## HfO4Pb (space group Pmmm)
r²SCAN results
volume: 13.2 Å3/atom

## Al3N8Sc5 (space group P4mm)
HSE results
volume: 10.3 Å3/atom

## NiAs-type MgTe (space group P6_3/mmc)
PET-MAD-S 1.6+D3(BJ) (machine-learned potential) results
volume: 25.7 Å3/atom
experiment: MgTe (P63mc): volume 33.00 Å³/atom (diffraction)

## Pb5S6Sn (space group P-31m)
LDA results
volume: 24.7 Å3/atom

## Ir2Mg3 (space group P-3m1)
vdW-DF-C09 results
volume: 18.1 Å3/atom

## CGaNbZr (space group P6_3mc)
LDA results
volume: 14.9 Å3/atom

## AlGaSc (space group P-6m2)
GGA-PBEsol results
volume: 17.4 Å3/atom

## K2Li2Se4Zr (space group C2/m)
HSE12 results
volume: 24.4 Å3/atom